DFT results

Q: What does r2SCAN+SOC give for tetragonal intermetallic La₆InAgZn₄ (I4/mmm, no. 139)?
A: The V/N is 27.5 Å^3/atom.

Q: What does PET-OMat-S (machine-learned potential) give for orthorhombic hafnium tungsten nitride (Hf₂WN₃) (Immm, no. 71)?
A: The V/N is 11.2 Å^3/atom.

Q: What does r2SCAN+rVV10+SOC give for Na2BiInS4 (P2/m)?
A: The V/N is 22.2 Å^3/atom.

Task: estimate the r2SCAN result for trigonal magnesium mercury zinc oxide (Mg₂HgZn₃O₆) (P3m1, no. 156).
Answer: V/N 12.6 Å^3/atom

Q: What does EAM (force field) give for Pt4AgTiCu4 (Pmmm) (-1.5% biaxial strain in the (100) plane) (remark: doubtful: it relaxed to a cell whose proportions differ from the given one's by over 8%)?
A: The V/N is 13.6 Å^3/atom.

Q: What does HSE06 give for tetragonal intermetallic Au₄Al₃ (I4/mmm, no. 139)?
A: The V/N is 16.4 Å^3/atom.

Q: What does PBEsol give for trigonal silver aluminum sulfide (AgAlS₂) (P3m1, no. 156) (+1% (101̄0) biaxial strain)?
A: The V/N is 18.1 Å^3/atom.
Measurements on unstrained AgAlS2 (P3m1) find a volume of 18.14 Å³/atom (diffraction).

Q: What does PBEsol give for RbTlPb2Cl6 (R3)?
A: The V/N is 33.3 Å^3/atom.

Task: estimate the HSE06 result for cubic BaF2 (Fm-3m).
Answer: V/N 19.9 Å^3/atom
In the lab, it shows a volume of 19.86 Å³/atom (diffraction).

Task: estimate the r2SCAN result for tetragonal tin silicide (SnSi₅) (I4̄m2, no. 119).
Answer: V/N 22.3 Å^3/atom

Task: estimate the LDA result for tetragonal intermetallic Sr₂AgGa (P4/mmm, no. 123).
Answer: V/N 26.8 Å^3/atom

Q: What does PET-OMat-S (machine-learned potential) give for TbRu2B2 (I4/mmm) (-1% uniaxial strain along [110])?
A: The V/N is 14.8 Å^3/atom.

Task: estimate the optB88-vdW result for KBrF (I4/mmm).
Answer: V/N 23.7 Å^3/atom

Q: What does HSE06 give for orthorhombic magnesium cadmium mercury telluride (MgCd₂Hg₂Te₅) (Imm2, no. 44)?
A: The V/N is 35.0 Å^3/atom.

Task: estimate the HSE06+D3(BJ) result for trigonal SnPt₂S₄Se₂ (P3m1, no. 156) (uniaxially strained by +1.5% along [11̄00]).
Answer: V/N 19.4 Å^3/atom

Q: What does WC give for zinc-blende AlP (F4̄3m, no. 216) (+0.5% (110) biaxial strain)?
A: The V/N is 20.6 Å^3/atom.

Task: estimate the PBEsol result for Cu3Au-type MnNi₃.
Answer: V/N 10.8 Å^3/atom
Experimentally, MnNi3 (Pm-3m) has a volume of 11.60 Å³/atom (diffraction).

Q: What does SevenNet-0 (machine-learned potential) give for rhombohedral KNO₃ (R32, no. 155)?
A: The V/N is 18.2 Å^3/atom.
Experiment gives KNO3 (R3m) a volume of 15.04 Å³/atom (123 K, diffraction).

Q: What does r2SCAN give for monoclinic hafnium telluride (Hf₅Te) (C2/m, no. 12)?
A: The V/N is 22.2 Å^3/atom.

Task: estimate the PBEsol result for trigonal intermetallic IrPt₂Al₂ (P3̄m1, no. 164) (at a pressure of 5 GPa).
Answer: V/N 14.7 Å^3/atom

Task: estimate the EAM (force field) result for orthorhombic intermetallic AuAg (Pmmn, no. 59).
Answer: V/N 16.9 Å^3/atom

Task: estimate the sX-LDA result for CuAu-ordered CuAlSe₂ (P4̄m2, no. 115) (uniaxially strained by +1.6% along [110]).
Answer: V/N 21.2 Å^3/atom
Experimentally, unstrained CuAlSe2 (I-42d) has a volume of 21.54 Å³/atom (diffraction).

Q: What does PBEsol give for NaCl-type MgSe (uniaxially strained by -1.5% along [111])?
A: The V/N is 20.0 Å^3/atom.

Q: What does HSE06 give for tetragonal intermetallic Hf₃TaV₂ (P4mm, no. 99)?
A: The V/N is 18.8 Å^3/atom.

Q: What does AM05 give for hexagonal scandium zinc aluminum germanide (Sc₃ZnAl₃Ge₂) (P6̄2m, no. 189)?
A: The V/N is 17.3 Å^3/atom.

Task: estimate the r2SCAN result for monoclinic intermetallic CaLaCoCu (C2, no. 5).
Answer: V/N 22.6 Å^3/atom

Task: estimate the TM result for tetragonal rubidium silver chloride (Rb₂AgCl₇) (I4/mmm, no. 139).
Answer: V/N 28.5 Å^3/atom

Q: What does HSE06 give for monoclinic beryllium copper gallium telluride (BeCuGaTe₃) (Cm, no. 8)?
A: The V/N is 25.8 Å^3/atom.

Task: estimate the PBEsol result for orthorhombic intermetallic Nb₂TaMo (Cmm2, no. 35).
Answer: V/N 17.0 Å^3/atom

Q: What does PET-OMat-S (machine-learned potential) give for cubic intermetallic IrCu₇ (Fm3̄m, no. 225)?
A: The V/N is 12.3 Å^3/atom.

Q: What does LDA give for rhombohedral scandium carbide (Sc₂C) (R3̄m, no. 166)?
A: The V/N is 16.8 Å^3/atom.

Q: What does HISS+SOC give for trigonal intermetallic V₂Os (P3̄m1, no. 164)?
A: The V/N is 13.1 Å^3/atom.